Computed values

Compound  Symmetry  Case  Method  Remark  Result  expt.
cubic F6 Ni1 Rb2  Fm-3m  constrained to the Cs2NiF6 lattice  DFT-PBEsol  -  nearest-neighbor distance averaged over all atoms 2.097 Å; mean Rb-site bond distance (CN = 12) 3.152 Å  -
CaCdS2O8  Amm2  -  PBE0@PBE  -  calculated minimum direct energy gap 6.876 eV  -
monoclinic Pb6 S1 Se3 Te2  Pm  -  DFT-PBE  doubtful  direction-averaged hole mass mh (harmonic mean) 0.102 m₀  -
PdNiSi2  Pmn21  -  DFT-PBEsol  -  E_form -0.56 eV per atom  -
wolframite-type ScTaO4  -  -1.5% (001) biaxial strain  DFT-PBEsol  -  volume per atom 11.3 Å³ per atom  -
Al2PAs  R3m  -  MS2  -  direction-averaged hole mass mh (harmonic mean) 0.327 m₀  -
tetragonal Ru2Si3  P-4c2  +1.5% biaxial strain in (001), no Poisson relaxation  HSE06@PBE  -  calculated minimum direct energy gap 0.731 eV  unstrained Ru2Si3 (tetragonal (high-temperature), P-4c2): band gap 0.44 eV (high-temperature phase, from resistivity, resistivity vs temperature)
CuPt-ordered In0.5Ga0.5P  R3m  -1.5% (0001) biaxial strain  MACE-MPA-0 (machine-learned potential)  without LO-TO splitting  highest phonon wavenumber at q = 0 (without LO–TO splitting) 345 cm^-1  unstrained In0.5Ga0.5P (alloy, F-43m): highest zone-centre phonon 372 cm⁻¹ (infrared transmission)
hexagonal ordered In0.5Ga0.5S  P-6m2  -  PBE+D3(BJ)  -  volume per atom 23.8 Å³ per atom  -
tetragonal Ca2 H6 Hg1  I4/mmm  -  DFT (LDA)  -  E_form -0.50 eV per atom  -
MoReS4  -  sheet, +4% biaxial strain in its plane  optB88-vdW  -  E_vac − EF 4.68 eV  -
GaAl3N4  P-43m  -3% biaxial strain in the (001) plane  HSE06@PBE  -  calculated band gap 4.51 eV  Al0.75Ga0.25N (alloy, wurtzite, P63mc): band gap 5.25 eV (film, 300 K, deep-UV photoluminescence)